Computed values

With HSE06, we obtain for Y<sub>2</sub>PtCu (#123) a N(E) within ~0.2 eV of E<sub>F</sub> of 0.558 states/eV per atom, a mean Fermi speed of 6.610 10⁵ m/s, a G<sub>H</sub> of 38.56 GPa, an aggregate Young's modulus Y (VRH) of 101.5 GPa, an elastic constant C<sub>11</sub> of 141.4 GPa and an elastic constant C<sub>12</sub> of 67.80 GPa. With r2SCAN, we obtain for Sc<sub>3</sub>Zr<sub>2</sub>TiCo<sub>6</sub> (#65) (+2.4% biaxial strain in the (001) plane, other dimensions held) (remark: doubtful; without LO-TO splitting) a top zone-centre optical mode of 279 cm^-1. Calculations on NbW4 (I4/mmm) with PBEsol yield a resistivity–mean free path product in the basal plane of 11.01 10⁻¹⁶ Ω m², a ρλ along the c-axis of 13.03 10⁻¹⁶ Ω m², a Voigt-Reuss-Hill Poisson ratio ν<sub>VRH</sub> of 0.297, a polycrystalline longitudinal sound velocity of 5.252 km/s, a polycrystalline transverse sound velocity of 2.821 km/s and an elastic-constant Debye temperature T<sub>D</sub> of 372.1 K. Calculations on Ba<sub>2</sub>Y<sub>2</sub>O<sub>5</sub> (#12) with PBEsol yield a softest optical mode frequency at q = 0 (negative if unstable) of 86.59 cm^-1, an average ε<sub>∞</sub> of 4.290, an average lattice thermal conductivity at 300 K of 4.565 W m⁻¹ K⁻¹, an average κ<sub>L</sub> at 300 K (isotopically pure) of 4.572 W m⁻¹ K⁻¹ and a n<sub>avg</sub> (long-wavelength limit, mean over directions) of 2.071. Calculations on AuCdGaTe3 (Cm) with LDA (remark: doubtful: it includes the strain energy of another functional's geometry) yield a formation energy of -0.21 eV/atom. In experiments on Ba2ZrO4 (I4/mmm), the volume is 17.16 Å³/atom (diffraction). With PET-MAD-S 1.6 (machine-learned potential), we obtain for Ruddlesden-Popper Ba<sub>2</sub>ZrO<sub>4</sub> (#139) a cell volume per atom of 16.9 A^3/atom. Calculations on Ca<sub>2</sub>AuMg (#123) (on the lattice of Ca2AuAg) with OFR2 yield a calculated band gap E<sub>g</sub> of 0.00 eV. Calculations on CsRbNaP (#186) with rSCAN yield an electron effective mass m* of 0.18 mₑ. Calculations on GaAl4PSb4 (R3m) with PBEsol yield a formation energy of -0.16 eV/atom. Calculations on wakefieldite (YVO<sub>4</sub>) with PBEsol yield a formation energy of -3.10 eV/atom. With rVV10, we obtain for HfSSe (#156) (-0.8% biaxial strain in the (0001) plane) an E<sub>strain</sub> of 1.433 meV atom⁻¹ and a direction-averaged in-plane stress σ<sub>ip</sub> (positive for tension) of -1.200 GPa. With HSE06, we obtain for LaCu<sub>2</sub>Ag<sub>3</sub> (#191) a calculated band gap E<sub>g</sub> of 0.00 eV. Calculations on Cs2KCuF6 (Fm-3m) with HSEsol (remark: without LO-TO splitting) yield a top zone-centre optical mode of 515 cm^-1. With LDA, we obtain for MgCdGe2As4 (I-4) a cell volume per atom of 24.1 A^3/atom. Calculations on SiCl<sub>4</sub> (#121) with LDA yield a formation energy of -1.43 eV/atom. Calculations on MoGe (#198) with r2SCAN (remark: without LO-TO splitting) yield a top zone-centre optical mode of 304 cm^-1. When LiN3 (C2/m) is measured, the formation enthalpy is 10.8 kJ/mol (298 K). With MS2, we obtain for LiN<sub>3</sub> (#166) (remark: doubtful: it includes the strain energy of another functional's geometry) a formation energy of -0.03 eV/atom. Calculations on Cd<sub>2</sub>Hg<sub>2</sub>SeTe<sub>3</sub> (#160) with PET-OMAD-S (machine-learned potential) yield a softest optical mode frequency at q = 0 (negative if unstable) of 16.38 cm^-1. In the lab, ZnO (zincite, P63mc) shows a formation enthalpy of -348.3 kJ/mol (298 K). With HSE06, we obtain for ZnO (#160) a formation energy of -1.54 eV/atom. Calculations on ZnGeO3 (R32) with r2SCAN yield a formation energy of -1.70 eV/atom. With PBEsol, we obtain for Sc2Te3 (C2/c) (at 2 GPa) a N(E) within ~0.2 eV of E<sub>F</sub> of 0.108 states/eV per atom. With PBEsol, we obtain for Ag<sub>2</sub>Ni<sub>3</sub>Zn (#123) a N(E) within ~0.2 eV of E<sub>F</sub> of 0.907 states/eV per atom, a G<sub>H</sub> of 49.46 GPa, an aggregate Young's modulus Y (VRH) of 134.9 GPa, an elastic constant C<sub>11</sub> of 228.0 GPa, an elastic constant C<sub>12</sub> of 112.0 GPa and an elastic constant C<sub>13</sub> of 157.5 GPa. With optPBE-vdW, we obtain for Se<sub>2</sub>O (#5) (remark: doubtful: it relaxed to a cell whose proportions differ from the given one's by over 8%) a cell volume per atom of 20.9 A^3/atom. When Ti (P63/mmc) is measured, the volume is 17.66 Å³/atom (diffraction). Calculations on omega-phase Ti with HSE06 yield a cell volume per atom of 16.9 A^3/atom.